Calculated properties

| formula | space group | method | result | experiment |
|---|---|---|---|---|
| Ge4HfPd6 | P-6m2 | PET-OMat-S (machine-learned potential) | lowest optical phonon frequency at Γ (imaginary shown as negative) 66.96 cm⁻¹ | - |
| dinickel boride | I4/mcm | PET-OMAD-S (machine-learned potential) | volume per atom 8 Å3/atom | volume = 8.82 Å³/atom (diffraction) |